{"compound": "tetragonal BiOCl", "method": "SevenNet-l3i5+D3(BJ) (machine-learned potential)", "volume per atom [A^3/atom]": 18.6, "expt.": "volume 18.52 Å³/atom (diffraction)"}
{"compound": "Nb3C2", "space_group": "P63/mmc", "method": "PET-OMat-S (machine-learned potential)", "volume per atom [A^3/atom]": 13.7}
{"compound": "OsO4", "space_group": "C2/c", "method": "rev-vdW-DF2", "volume per atom [A^3/atom]": 15.8, "expt.": "OsO4 (C2): volume 16.43 Å³/atom (diffraction)"}
{"compound": "Li2NaPb", "space_group": "Fm-3m", "method": "MACE-MPA-0 (machine-learned potential)", "volume per atom [A^3/atom]": 22.1}
{"compound": "NiInSn", "space_group": "Cm", "method": "PET-OMat-S (machine-learned potential)", "volume per atom [A^3/atom]": 20.2}
{"compound": "WSSe", "space_group": "P-6m2", "method": "PBE+D3(BJ)", "volume per atom [A^3/atom]": 18.6}
{"compound": "InGaNSb", "space_group": "P3m1", "system": "-1% biaxial strain in the (0001) plane", "method": "DFT (LDA)", "volume per atom [A^3/atom]": 20.7}
{"compound": "TaWC2", "space_group": "Pmm2", "system": "ε_biax = -1% in the (001) plane", "method": "DFT-PBE", "volume per atom [A^3/atom]": 10.9}
{"compound": "Sb3GaAs4", "space_group": "P3m1", "system": "at 3 GPa", "method": "DFT-PBEsol", "volume per atom [A^3/atom]": 26.6}
{"compound": "chalcopyrite MgSnP2", "method": "DFT-PBE", "volume per atom [A^3/atom]": 25.5}
{"compound": "Sc2AlN3", "space_group": "P-3m1", "method": "PET-MAD-S 1.6 (machine-learned potential)", "volume per atom [A^3/atom]": 10.3}
{"compound": "Mo3RuPt2Si3", "space_group": "P3m1", "method": "PET-OMat-S (machine-learned potential)", "volume per atom [A^3/atom]": 16.9}
{"compound": "Hf3Ti5N8", "space_group": "Pmmm", "method": "SevenNet-l3i5 (machine-learned potential)", "volume per atom [A^3/atom]": 10.5}
{"compound": "rock-salt CsBr", "space_group": "Fm-3m", "method": "PET-MAD-S 1.6 (machine-learned potential)", "volume per atom [A^3/atom]": 48.9}
{"compound": "FeNiP2Br2", "space_group": "Pm", "method": "DFT-PBEsol", "volume per atom [A^3/atom]": 16.7}
{"compound": "InGa2PAs2", "space_group": "P3m1", "method": "DFT-PBEsol", "volume per atom [A^3/atom]": 23.6}